DFT results

HSE03 predicts that tetragonal Fe2B in I4/mcm (at 16 GPa) has a magnetic moment of 1.65 μB per atom. Experimentally, Fe2B (I4/mcm) has a net moment of 1.27 μB/atom (at a low temperature, by magnetometry, on a single crystal).